Compound & Space group & expt. & Method & Result \\
\hline
tetragonal Sr3Cr2O6 & #139 & - & r2SCAN+U & shear modulus G 70 GPa; Young's modulus 177 GPa \\
orthorhombic Na2O2 & #71 & Na2O2 (P-62m): volume 12.40 Å³/atom (diffraction) & r2SCAN & atomic volume 13 Å^3/atom \\